Calculated properties

When a tetragonal FeCo2(110) slab (P4/mmm) is calculated with DFT (r2SCAN), the E_ad (intact N2, r2SCAN) is -0.36 eV.
When orthorhombic perovskite lanthanum gallate is calculated with HSEsol, the V/N is 11 Å^3/atom. In experiments on it, the volume is 11.78 Å³/atom (diffraction).